First-principles data

At the MEAM (force field) level, hexagonal LiMg2 (P63/mmc) shows a shear modulus (VRH average) of 9.49 GPa, a modulus of elasticity (Hill average) of 25.28 GPa and a relative energy E_rel (reference: P-3m1 structure) of -6.27 meV/atom.
At the PBEsol level, ferberite (FeWO4) (P2/c) (uniaxial strain ε = +2% along [001]) shows a highest spin moment of any atom of 3.549 Bohr magnetons, a strain energy Es of 2.786 meV/atom and a longitudinal stress in uniaxial tension (+) or compression (−) of 4.144 GPa. Experimentally, unstrained FeWO4 (P2/c) has an ordered moment of 4.75 μB (for Fe, 30 K, neutron powder diffraction).
At the PBE0@PBE level, an ultrathin sheet of HfNBr (biaxial in-plane strain ε = +1%) shows a theoretical minimum direct energy gap of 3.880 eV.
At the r2SCAN level, Sc2Y2AlN5 (C2/m) shows a formation energy of -1.8 eV/atom.
According to PBEsol, MoMg (Pm-3m) (on the lattice of TiMg) has a mean nearest-neighbor separation of 2.879 angstrom and a ⟨d⟩ from the Mo site to its 8 NNs of 2.879 angstrom.
At the PBE level, L12 Ni3Fe (Pm-3m) shows a DOS within ~0.2 eV of EF of 0.733 states/eV per atom, a mean carrier speed at the Fermi energy of 3.010 10⁵ m/s, a spin polarization near the Fermi level of -57.76 % and a highest spin moment of any atom of 2.861 Bohr magnetons. In the lab, it shows an ordered moment of 2.97 μB (Cu3Au type, for Fe, ordered, neutron diffraction).
At the PBE level, orthorhombic LaPb2NbO6 (Amm2) ((001) in-plane biaxial strain of +1.5%) shows a unit-cell parameter a of 8.166 angstrom, a b lattice parameter of 6.674 angstrom, a cell parameter along the c axis of 6.917 angstrom, a volumetric mass density of 6.540 g cm⁻³, a mean nearest-neighbor separation of 2.090 angstrom and a min. O–1NN distance of 1.821 angstrom.
At the WC level, rhombohedral CdZn4Se5 (R3m) ((0001) in-plane biaxial strain of -1%) shows an electron effective mass m* of 0.09 m_e.